First-principles data

Crystal; Symmetry; Case; Functional; Remark; Result; lab value
TiV3O8; Cmmm; -; PBE; -; "density ρ 4.490 g/cm³; mean nearest-neighbor separation 1.920 angstrom"; -
ScLiSTe; Pmm2; -; PBEsol; -; "density ρ 4.045 g/cm³; mean nearest-neighbor separation 2.497 angstrom; cell parameter a 4.172 angstrom; unit-cell edge length b 4.965 angstrom; unit-cell edge length c 4.193 angstrom; average Li-site bond length (2 nearest neighbors) 2.402 angstrom"; -
L12 Fe3Ge; -; uniaxial strain ∥ [110]: -1.5%; PBEsol; -; "density ρ 8.613 g/cm³; mean nearest-neighbor separation 2.505 angstrom; minimum first-shell distance around Fe 2.505 angstrom; maximum first-shell bond length around iron 2.548 angstrom; average strain perpendicular to the loading direction 0.502 %"; -
Ga2NP; P3m1; -; PBEsol; -; "density ρ 4.934 g/cm³; mean nearest-neighbor separation 2.064 angstrom; cell parameter a 3.503 angstrom; unit-cell edge length c 5.841 angstrom; first-shell ⟨d⟩ at the Ga site 2.059 angstrom"; -
Cu2Ga2S3Se; C2; -; PBEsol; doubtful; "density ρ 4.744 g/cm³; average Ga-site bond length (4 nearest neighbors) 2.347 angstrom"; -
Ni2In2SnSb; P-4m2; -; PBEsol; -; "density ρ 8.279 g/cm³; mean nearest-neighbor separation 2.662 angstrom; cell parameter a 4.373 angstrom; unit-cell edge length c 6.161 angstrom; average Ni-site bond length (8 nearest neighbors) 2.675 angstrom"; -
Cu2Ga2SSe3; P3m1; -; PBE+D3(BJ); -; "density ρ 5.349 g/cm³; mean nearest-neighbor separation 2.394 angstrom; cell parameter a 3.948 angstrom; unit-cell edge length c 12.31 angstrom; average Cu-site bond length (4 nearest neighbors) 2.313 angstrom"; -
antiperovskite Ca3BiN; -; -; PBEsol; -; "density ρ 4.998 g/cm³; mean nearest-neighbor separation 2.625 angstrom; cell parameter a 4.849 angstrom; average Bi-site bond length (12 nearest neighbors) 3.429 angstrom"; a = 4.888 Å (powder X-ray diffraction)
HgZn6O7; C2/m; -; PBE; -; "density ρ 7.471 g/cm³; mean nearest-neighbor separation 2.129 angstrom; cell parameter a 10.22 angstrom; unit-cell edge length b 3.053 angstrom; unit-cell edge length c 10.12 angstrom; angle between the a and c axes of the conventional cell 97.30 degrees"; -
Mg2Pt; P6222; -; PBEsol; -; "density ρ 7.246 g/cm³; mean nearest-neighbor separation 2.720 angstrom; cell parameter a 5.409 angstrom; unit-cell edge length c 13.23 angstrom; average Pt-site bond length (10 nearest neighbors) 2.731 angstrom"; -
Zr2SiGe; C2/m; -; r2SCAN; -; "density ρ 6.243 g/cm³; mean nearest-neighbor separation 2.724 angstrom; cell parameter a 5.069 angstrom; unit-cell edge length b 3.965 angstrom; unit-cell edge length c 7.545 angstrom; angle between the a and c axes of the conventional cell 96.59 degrees"; -
GaAlBP3; Cm; -; rev-vdW-DF2; -; "density ρ 3.277 g/cm³; mean nearest-neighbor separation 2.142 angstrom; cell parameter a 15.44 angstrom; unit-cell edge length b 3.410 angstrom; unit-cell edge length c 8.031 angstrom; angle between the a and c axes of the conventional cell 106.1 degrees"; -
Sn2SSe; Pmm2; -; PBE; -; "density ρ 5.402 g/cm³; mean nearest-neighbor separation 2.848 angstrom; cell parameter a 4.186 angstrom; unit-cell edge length b 5.962 angstrom; unit-cell edge length c 4.292 angstrom; average Sn-site bond length (6 nearest neighbors) 2.998 angstrom"; -
TaP4; P4/mmm; -; r2SCAN; -; "density ρ 6.078 g/cm³; mean nearest-neighbor separation 2.292 angstrom; cell parameter a 5.070 angstrom; unit-cell edge length c 3.240 angstrom; average P-site bond length (5 nearest neighbors) 2.492 angstrom"; -
Ni3GaC; Pm-3m; -; PBEsol; -; "density ρ 8.214 g/cm³; mean nearest-neighbor separation 2.022 angstrom; cell parameter a 3.735 angstrom; average Ni-site bond length (2 nearest neighbors) 1.868 angstrom"; -
WSTe; P3m1; -; PBE+D3(BJ); -; "density ρ 9.256 g/cm³; mean nearest-neighbor separation 2.547 angstrom; cell parameter a 3.316 angstrom; unit-cell edge length c 25.88 angstrom; average W-site bond length (6 nearest neighbors) 2.572 angstrom"; -
GeY2S4; I-4m2; -; PBE; -; "density ρ 3.780 g/cm³; mean nearest-neighbor separation 2.715 angstrom; cell parameter a 5.500 angstrom; unit-cell edge length c 11.00 angstrom; average Y-site bond length (6 nearest neighbors) 2.737 angstrom"; -
HfZrTi2Se8; Amm2; -; PBE; -; "density ρ 6.031 g/cm³; mean nearest-neighbor separation 2.628 angstrom; cell parameter a 4.605 angstrom; unit-cell edge length b 8.996 angstrom; unit-cell edge length c 13.26 angstrom; average Se-site bond length (2 nearest neighbors) 2.634 angstrom"; -
In3P2Sb; P3m1; -; PBE; -; "density ρ 4.936 g/cm³; mean nearest-neighbor separation 2.624 angstrom; cell parameter a 4.368 angstrom; unit-cell edge length c 10.75 angstrom; average In-site bond length (4 nearest neighbors) 2.683 angstrom"; -
SrPbSn2O6; Pmm2; -; PBE; -; "density ρ 7.375 g/cm³; mean nearest-neighbor separation 2.175 angstrom; cell parameter a 4.125 angstrom; unit-cell edge length b 8.263 angstrom; unit-cell edge length c 4.150 angstrom; average Sn-site bond length (6 nearest neighbors) 2.074 angstrom"; -
Na3PtO2; P42/mnm; -; PBE; -; "density ρ 4.762 g/cm³; mean nearest-neighbor separation 2.175 angstrom; cell parameter a 5.738 angstrom; unit-cell edge length c 6.270 angstrom; first-shell ⟨d⟩ at the Na site 2.478 angstrom"; -
YScTa2O8; I-4; -; PBE; -; "density ρ 7.238 g/cm³; mean nearest-neighbor separation 1.962 angstrom; cell parameter a 5.144 angstrom; unit-cell edge length c 10.82 angstrom; average Y-site bond length (8 nearest neighbors) 2.343 angstrom"; -
Sn2GeSe3; P-3m1; -; PBE; -; "density ρ 5.837 g/cm³; mean nearest-neighbor separation 2.939 angstrom; cell parameter a 4.181 angstrom; unit-cell edge length c 10.28 angstrom; average Se-site bond length (6 nearest neighbors) 2.961 angstrom"; -
Y2O3; P21/m; -; r2SCAN; -; "density ρ 5.471 g/cm³; mean nearest-neighbor separation 2.254 angstrom; cell parameter a 9.102 angstrom; unit-cell edge length b 3.384 angstrom; unit-cell edge length c 9.282 angstrom; angle between the a and c axes of the conventional cell 106.5 degrees"; Y2O3 (cubic, Ia-3): density 5.03 g/cm³ (X-ray density)
Pb2NbSnO6; P4/mmm; -; PBE; -; "density ρ 8.491 g/cm³; mean nearest-neighbor separation 2.207 angstrom; cell parameter a 4.135 angstrom; unit-cell edge length c 8.260 angstrom; average Sn-site bond length (6 nearest neighbors) 2.096 angstrom"; -
TiW2Ge3Si3; Cm; -; PBEsol; -; "density ρ 9.260 g/cm³; mean nearest-neighbor separation 2.618 angstrom; cell parameter a 12.68 angstrom; unit-cell edge length b 3.259 angstrom; unit-cell edge length c 8.090 angstrom; angle between the a and c axes of the conventional cell 129.6 degrees"; -
AlB3P4; P-43m; -; LDA; -; "density ρ 2.823 g/cm³; mean nearest-neighbor separation 2.040 angstrom; cell parameter a 4.760 angstrom; average B-site bond length (4 nearest neighbors) 2.014 angstrom"; -
Ni2OSI2; Pmm2; -; rev-vdW-DF2; -; "density ρ 5.508 g/cm³; mean nearest-neighbor separation 2.348 angstrom; cell parameter a 3.552 angstrom; unit-cell edge length b 4.014 angstrom; unit-cell edge length c 8.865 angstrom; average I-site bond length (2 nearest neighbors) 3.095 angstrom"; -
RuCoNi2Al4; R-3m; -; PBE; -; "density ρ 6.444 g/cm³; mean nearest-neighbor separation 2.495 angstrom; cell parameter a 4.121 angstrom; unit-cell edge length c 20.26 angstrom; average Co-site bond length (8 nearest neighbors) 2.505 angstrom"; -
rock-salt YN; -; +1.6% equibiaxial strain in (001); r2SCAN; -; "density ρ 5.687 g/cm³; mean nearest-neighbor separation 2.428 angstrom; minimum first-shell distance around N 2.428 angstrom; maximum first-shell bond length around nitrogen 2.487 angstrom; strain along the (001) plane normal -0.805 %"; unstrained YN (Fm-3m): density 5.89 g/cm³ (X-ray density)
CdMnBi2; P4/nmm; -; PBEsol; -; "density ρ 10.23 g/cm³; mean nearest-neighbor separation 2.996 angstrom; cell parameter a 4.613 angstrom; unit-cell edge length c 8.925 angstrom; average Cd-site bond length (12 nearest neighbors) 3.237 angstrom"; -
InGa6P2Sb5; R3m; -; PBEsol; -; "density ρ 5.312 g/cm³; mean nearest-neighbor separation 2.544 angstrom; cell parameter a 4.229 angstrom; unit-cell edge length c 72.88 angstrom; average P-site bond length (4 nearest neighbors) 2.485 angstrom"; -